Simulation summary

Experiment gives Cd (P63/mmc) a = 2.979, c = 5.618 Å (HCP). When hcp cadmium metal (space group P6<sub>3</sub>/mmc) is calculated with HSEsol, the lattice constant a is 2.970 Å and the lattice constant c is 5.486 Å.
When manganese bismuth telluride (space group R-3m) is calculated with GGA-PBE, the isotropic shear modulus is 9.86 GPa, the isotropic Young's modulus is 24.1 GPa, the isotropic Poisson's ratio is 0.223, the elastic constant C11 is 53.4 GPa, the elastic constant C12 is 16.5 GPa and the elastic constant C13 is 6.3 GPa.
Experiment gives Mg2Si (Fm-3m) an electronic permittivity of 13.3. When antifluorite magnesium silicide is calculated with B3LYP, the electronic permittivity is 12.6.
Experimentally, Li2O (Fm-3m) has a = 4.628 Å (antifluorite). When Li2O (space group Fm-3m) is calculated with optB86b-vdW, the lattice constant a is 4.604 Å.
When topaz-OH (Al<sub>2</sub>SiO<sub>6</sub>H<sub>2</sub>) (space group Pnma) is calculated with GGA-PBEsol, the volume is 8.1 Å³/atom.
Experimentally, ZrC (Fm-3m) has a C44 of 159.3 GPa (rock salt, single crystal). When rock-salt ZrC (space group Fm-3m) is calculated with vdW-DF-cx, the elastic constant C33 is 498 GPa, the elastic constant C44 is 153 GPa and the elastic constant C66 is 153 GPa.
When Cd2SrSb2 (P-3m1) is measured, a = 4.709, c = 7.822 Å (diffraction). When Cd<sub>2</sub>SrSb<sub>2</sub> (space group P-3m1) is calculated with rVV10, the lattice constant a is 4.817 Å and the lattice constant c is 7.883 Å.
In the lab, Li2IrO3 (C2/m) shows a bulk modulus of 106 GPa (single crystal, synchrotron single-crystal XRD to 3.8 GPa). When honeycomb lithium iridate is calculated with r2SCANh, Reuss's bound, as under hydrostatic pressure, the bulk modulus is 134 GPa.
Measurements on RbI (Fm-3m) find a static permittivity of 4.83 (NaCl structure, 289 K, at 1 MHz). When rock-salt RbI (space group Fm-3m) is calculated with r2SCAN+rVV10, the static dielectric constant is 4.6.
Experiment gives MgSiO3 (R-3) a volume of 8.75 Å³/atom (diffraction). We ran PBE+D3 on akimotoite (MgSiO3) (space group R-3) and found that its volume is 8.8 Å³/atom.
We ran rVV10 on Na2Ti2As2O (space group I4/mmm) and found that its magnetic moment is 0.07 μB/atom.
As measured, Ga2Na2GeS6 (Fdd2) has a band gap of 3.29 eV (orthorhombic). We ran QSGW on Ga<sub>2</sub>Na<sub>2</sub>GeS<sub>6</sub> (space group Fdd2) (using the r²SCAN-relaxed structure) and found that its theoretical band gap is 5.16 eV.
In the lab, Mn2ZnAs2 (P-3m1) shows a volume of 19.13 Å³/atom (diffraction). When Mn2ZnAs2 (space group P-3m1) is calculated with revTPSS, the volume is 14.8 Å³/atom.
When KSbSe<sub>2</sub> (space group P-1) (structure from r2SCAN with the rVV10 vdW correction) is calculated with CAM-B3LYP, the theoretical band gap is 4.58 eV.
When EuZn2P2 (space group No. 164) is calculated with AM05, the longitudinal speed of sound is 4.73 km/s, the transverse speed of sound is 2.74 km/s and the Debye temperature is 338 K.
In the lab, CaCl2 (Pnnm) shows a band gap of 10.5 eV (single crystal, XPS and quantum yield). We ran HSE on orthorhombic calcium chloride (space group Pnnm) and found that its theoretical least direct gap is 6.85 eV.